* Co₇Si (Fm3̄m): SCAN net spin moment 1.4 μB per atom
* BaCu₃O₄ (Cmmm), [100] axis strained uniaxially by -0.75%: DFT (PBEsol) (remark: doubtful) net spin moment 0.1 μB per atom
* YMnFeGe₂ (I4̄m2), under biaxial strain of +1.5% in the (001) plane: HSE06 hybrid DFT net spin moment 1.2 μB per atom
* PuRh₂Si₂ (I4/mmm): DFT (PBEsol) (remark: not the ground state) net spin moment 1.1 μB per atom
* Mn₂CoGe (P4/mmm): HSE06 hybrid DFT (remark: doubtful: it relaxed to a cell whose proportions differ from the given one's by over 8%) net spin moment 2.6 μB per atom [measured: Mn2CoGe (F-43m): saturation moment per atom 0.7475 μB (polycrystal, 5 K, SQUID)]
* AlB2-type CrB₂, (0001)-plane biaxial strain: +2%, cell clamped out of plane: r2SCAN meta-GGA net spin moment 0.7 μB per atom
* Fe₃Pt₂Ni (P3m1): r2SCAN meta-GGA net spin moment 1.8 μB per atom
* BaIrGeO₆ (P312): rSCAN net spin moment 0.3 μB per atom